DFT results

Crystal	Symmetry	Case	Method	Result	experimental value
TaMnMoP3	R3	-	SevenNet-0 (machine-learned potential)	elastic stiffness c44 89.93 GPa; ν (Hill average) 0.348; longitudinal sound velocity vl (polycrystalline) 5.257 km/s; polycrystalline shear wave velocity 2.539 km/s; θD from elastic constants 354.1 K	-
AlBN2	No. 156	pressurized to 4 GPa	GGA-PBEsol	directionally averaged hole effective mass (harmonic mean) 0.848 m0	-
HfS2 (hafnium disulfide)	No. 141	-	rVV10	calculated direct band gap 1.235 eV	-
Ti3Al5	Pmmm	-	SCAN	calculated band gap 0.00 eV	-
La2O2Se (lanthanum oxyselenide)	No. 164	-	PET-OMat-S (machine-learned potential)	volume per atom 20.9 A^3/atom	volume = 20.44 Å³/atom (diffraction)
Nb3RuN4	P3m1	+0.75% biaxial strain in the (0001) plane	GGA-PBEsol	volume per atom 10.6 A^3/atom	-
AlPO4 (aluminum phosphate)	No. 82	-	MACE-MPA-0 (machine-learned potential)	volume per atom 16.4 A^3/atom	AlPO4 (P3221): volume = 12.88 Å³/atom (298 K, diffraction)
Mn2NiZnAl4	No. 47	biaxial ε∥ = -1.5%, (001) plane	GGA-PBE	D(E) averaged from about 0.2 eV below to about 0.2 eV above EF 0.405 states/eV per atom; spin polarization near the Fermi level 0.63 %; largest local spin magnetic moment μ_spin 2.443 μ_B; E(ε) − E(0) 1.845 meV/atom; direction-averaged in-plane stress σip (positive for tension) -1.764 GPa	-